DFT results

r2SCAN predicts that tetragonal Ag2 Cu2 O3 (space group I4₁/amd, #141) has a volume of 13.2 Å3/atom. As measured, Ag2 Cu2 O3 (I41/amd) has a volume of 13.22 Å³/atom (diffraction).

HSE06 gives Cu4AuSc5O10 (space group R-3m) a volume of 13.0 Å3/atom.